Calculated properties

Re2SSe3, sheet
functional: PBE
remark: doubtful
electron work function: 4.12 eV

ScSb3Se2Te4, freestanding sheet, uniaxially strained in-plane by +4.8%, normal to a shortest lattice vector, remaining dimensions unchanged
functional: PBE
remark: doubtful
IP: 4.98 eV

HfNb2CN2 in P3m1, +2% biaxial strain in the (11-20) plane
functional: PBEsol
calculated band gap E_g: 0.00 eV

Ga4P3Sb in R3m, #160
functional: PET-OMAD-S (machine-learned potential)
volume: 22.0 Å^3/atom

In2Al3NSb4 in R3m
functional: PBEsol
mass density: 4.946 g/cc
mean nearest-neighbor separation: 2.498 Å
a-axis length: 4.237 Å
length of lattice vector c: 52.57 Å
average distance from the Sb site to its 4 nearest neighbors: 2.697 Å

Rb2SiF6 in Fm-3m, #225, under uniaxial strain of +1% in the [111] direction
functional: HSE06@PBE
calculated E_g (direct): 9.550 eV

tin silicide SnSi4 in R-3m, #166, biaxial ε_∥ = -2.4%, (10-10) plane
functional: GFN1-xTB (tight binding)
energy relative to the unstrained structure: 12.52 meV/atom
average in-plane stress (σ_xx + σ_yy)/2 (tensile > 0): -3.524 GPa

edgarbaileyite (Hg6Si2O7), biaxial ε_∥ = +1%, (010) plane
functional: HSE06@PBE
calculated E_g (direct): 2.426 eV

lithium vanadium iodide LiVI4, freestanding sheet
functional: AM05
remark: not the ground state
magnetization M: 0.00 μB per atom

Cd2CrO4 in I4/mmm
functional: PET-OMat-S (machine-learned potential)
Voigt–Reuss–Hill shear modulus: 47.07 GPa
Hill-averaged Young's modulus: 127.8 GPa
second-order elastic constant C11: 202.2 GPa
second-order elastic constant C12: 149.8 GPa
second-order elastic constant C13: 110.7 GPa
second-order elastic constant C33: 206.7 GPa

Te2As2S in C2/m, #12, biaxial ε_∥ = +2.4%, (100) plane
functional: PBE0@PBE
remark: doubtful: the step to a band edge, which was taken from another method's bands, may not hold here
calculated E_g (direct): 1.261 eV

platinum germanide Pt3Ge2 in Cmcm, #63, under uniaxial strain of -2.4% in the [010] direction
functional: PBEsol
a-axis length: 3.504 Å
b-axis length: 11.88 Å
length of lattice vector c: 7.649 Å
mass density: 15.24 g/cc
mean nearest-neighbor separation: 2.545 Å
shortest center-to-vertex distance in the Pt coordination polyhedron: 2.508 Å

Mg3HgS3Te in Cm, #8
functional: PBE+D3
heat of formation: -1.08 eV/atom

hafnium zirconium titanium nitride HfZr2TiN4 in C2/m, #12, under uniaxial strain of +2% in the [001] direction
functional: r²SCAN
first-shell Hf bond distance (max.): 2.229 Å
average transverse strain: -0.519 %

PbSnO2Te in I4mm, on the lattice of PbSnO2Se
functional: LDA
density of electronic states g(E) within roughly 0.2 eV on either side of the Fermi level: 0.345 states/eV per atom

Al6AsSb5 in P3m1, #156
functional: SevenNet-0 (machine-learned potential)
lowest optical phonon frequency at Γ (imaginary shown as negative): 30.21 cm⁻¹

tungsten hafnium sulfide WHfS4 in P3m1, #156, lattice parameters set to WHfSe4 values
functional: PBE
density of electronic states g(E) within roughly 0.2 eV on either side of the Fermi level: 0.290 states/eV per atom

niobium tungsten molybdenum sulfide NbWMo2S8 in P3m1, #156, under uniaxial strain of +0.75% in the [1-100] direction
functional: rev-vdW-DF2
remark: doubtful
density of electronic states g(E) within roughly 0.4 eV on either side of the Fermi level: 0.186 states/eV per atom

ScS in Fm-3m, on the lattice of SmS
functional: PBEsol
mean nearest-neighbor separation: 2.844 Å
average distance from the Sc site to its 6 nearest neighbors: 2.844 Å

lead zirconium tin oxide Pb3ZrSn2O9 in Cmmm, #65
functional: LAK
remark: doubtful: it includes the strain energy of another functional's geometry
heat of formation: -2.10 eV/atom

beta-SiC
functional: RPBE+D3
volume: 10.5 Å^3/atom
experiment: volume 10.35 Å³/atom (diffraction)

calcium chromium oxide Ca4CrO6 in C2/c, #15
functional: r²SCAN
magnetization M: 0.18 μB per atom

PdPtGeSi in Pmc2_1, #26
functional: SevenNet-0 (machine-learned potential)
Voigt–Reuss–Hill shear modulus: 13.34 GPa
Hill-averaged Young's modulus: 38.70 GPa

GeBi3SbSe7 in P3m1, #156
functional: rev-vdW-DF2
calculated band gap E_g: 0.30 eV